Calculated properties

formula	space group	system	method	remark	result	expt.
monoclinic ordered GaTe0.25Se0.75	#6	-	PET-OMAD-S+D3(BJ) (machine-learned potential)	-	shear modulus (Hill average) 20.93 GPa; Young's modulus (Hill average) 52.63 GPa; highest zone-centre vibration of the computed cell 300.4 cm⁻¹; energy of mixing from GaSe and GaTe in the R3m structure 15.97 meV/atom; Poisson's ratio (Hill average) 0.257	-
trigonal Cd3Mg3S4Se2	#156	-	HSE	-	volume 25.3 Å³/atom	-
orthorhombic Hf2PdSi2 (hafnium palladium silicide)	#71	-	r²SCAN	-	longest distance from Si to its first shell of neighbours 2.424 Å	-
rhombohedral BaIr2Ru intermetallic	#160	with the lattice vectors of BaIr2Ni	WC	-	density of states within about 0.2 eV of the Fermi level 1.224 states/eV per atom; mean Fermi velocity 2.507 10⁵ m/s	-
tetragonal Fr2RbBiH5F	#107	-	r²SCAN	-	highest zone-centre vibration of the computed cell 1395 cm⁻¹	-
tetragonal HfAsSb	#129	-	GGA-PBEsol	-	bulk modulus 104 GPa	-
monoclinic MgCdHg2S4 (magnesium cadmium mercury sulfide)	#6	-	HSE	-	hole mass (harmonic mean over directions) 0.429 m_e; energy of mixing from MgHgS2 and CdHgS2 in the Pmc21 structure 2.551 meV/atom	-
rhombohedral Hf3Co4Zn intermetallic	#166	-	MACE-MPA-0 (machine-learned potential)	-	volume 14.6 Å³/atom	-
monoclinic Cs3KAu2AsP	#6	(001) plane strained biaxially by +2%	r²SCAN	doubtful	mean electronic relative permittivity 6.230; long-wavelength refractive index (mean over directions) 2.496	-
tetragonal HfTi4VN6 (hafnium titanium vanadium nitride)	#123	-	r²SCAN	-	volume 9.8 Å³/atom	-
2H beta-gallium selenide	-	-	HSE06+D3(BJ)	-	calculated smallest direct gap 1.740 eV	smallest direct gap = 1.97 eV (powder, diffuse reflectance)
monoclinic CoRhAg2Te8 (cobalt rhodium silver telluride)	#12	-	r2SCAN+rVV10	-	volume 25.6 Å³/atom	-
orthorhombic TiV2Ga3 intermetallic	#65	+2.4% [010] uniaxial strain, lateral dimensions fixed	HSE	-	density of states within about 0.2 eV of the Fermi level 0.318 states/eV per atom; energy relative to the unstrained cell 5.402 meV/atom; uniaxial stress, positive in tension 4.986 GPa	-
tetragonal Mg3CuAg2 intermetallic	#123	-	r²SCAN	-	phonon-limited resistivity at 300 K 4.1 μΩ cm	-
LaHgHfP3	P21/m	-	r²SCAN	-	lowest optical phonon at the zone centre (negative if imaginary) -119.7 cm⁻¹	-
orthorhombic TiWN2 (titanium tungsten nitride)	#59	-	GGA-PBEsol	-	energy of formation -1.16 eV/atom	-
orthorhombic ordered Sn0.75Si0.25O2	#71	-	AM05	-	calculated band gap 1.58 eV	-
hexagonal TaPdCu intermetallic	#187	-	HSE	-	lowest optical phonon at the zone centre (negative if imaginary) 47.24 cm⁻¹	-
orthorhombic FrK3Br4 (francium potassium bromide)	#65	with the lattice vectors of FrK3Cl4	r²SCAN	without LO-TO splitting	top optical phonon 172 cm-1	-
Cd3Au3Ag2	C2/m	-	MACE-MPA-0 (machine-learned potential)	-	transverse speed of sound in a polycrystal 1.225 km/s; elastic Debye temperature 154.6 K	-
Ba2HfOS3	Immm	-	r2SCAN+D3(BJ)	-	mean electronic relative permittivity 5.429; long-wavelength refractive index (mean over directions) 2.330	-
monoclinic InBiTe2 (indium bismuth telluride)	#12	-	GGA-PBEsol	-	shear modulus (Hill average) 6.60 GPa; Young's modulus (Hill average) 18.48 GPa; highest zone-centre vibration of the computed cell 156.4 cm⁻¹; Poisson's ratio (Hill average) 0.400; longitudinal speed of sound in a polycrystal 2.471 km/s; transverse speed of sound in a polycrystal 1.007 km/s	-
Ti2SSe3	Pm	+1.5% uniaxial strain along [100]	r2SCAN+D3(BJ)	-	density of states within about 0.2 eV of the Fermi level 0.185 states/eV per atom; energy relative to the unstrained cell 0.572 meV/atom; uniaxial stress, positive in tension 0.557 GPa	-
tetragonal LaIrGa3 intermetallic	#107	-	LAK	-	density of states within about 0.2 eV of the Fermi level 0.555 states/eV per atom	-
tetragonal Rh3AuAl4 intermetallic	#123	-	PET-OMat-S (machine-learned potential)	-	elastic constant C44 59.27 GPa; Poisson's ratio (Hill average) 0.323; longitudinal speed of sound in a polycrystal 5.271 km/s; transverse speed of sound in a polycrystal 2.696 km/s; elastic Debye temperature 370.6 K	-
orthorhombic CaNiS2 (calcium nickel sulfide)	#63	-	DFT-LDA	doubtful: it includes the strain energy of another functional's geometry	energy of formation -1.27 eV/atom	-
monoclinic K2CaSnS4 (potassium calcium tin sulfide)	#10	-	GGA-PBEsol	-	transverse speed of sound in a polycrystal 2.853 km/s; elastic Debye temperature 324.1 K	-
Gd3GaO	Pm-3m	-	MACE-MPA-0 (machine-learned potential)	not the ground state	lowest optical phonon at the zone centre (negative if imaginary) 78.61 cm⁻¹	-
hexagonal NbTiSi (niobium titanium silicide)	#189	-	r²SCAN	-	density of states within about 0.2 eV of the Fermi level 0.751 states/eV per atom	-
tetragonal VTiCN	#129	-	MACE-MPA-0 (machine-learned potential)	-	elastic constant C44 137.2 GPa; Poisson's ratio (Hill average) 0.207; longitudinal speed of sound in a polycrystal 8.680 km/s; transverse speed of sound in a polycrystal 5.278 km/s; elastic Debye temperature 819.9 K	-
Ag2GaBSSe3	P1	+1% biaxial strain in the (001) plane	r²SCAN	-	lattice constant a 5.787 Å; lattice constant b 5.967 Å; lattice constant c 6.409 Å; density 5.559 g/cm³; mean distance to the nearest neighbour 2.191 Å; shortest distance from Ag to its first shell of neighbours 2.493 Å	-
tetragonal VTiTaO6 (vanadium titanium tantalum oxide)	#102	-	HSE	doubtful	mean electron mass 2.32 m_e	-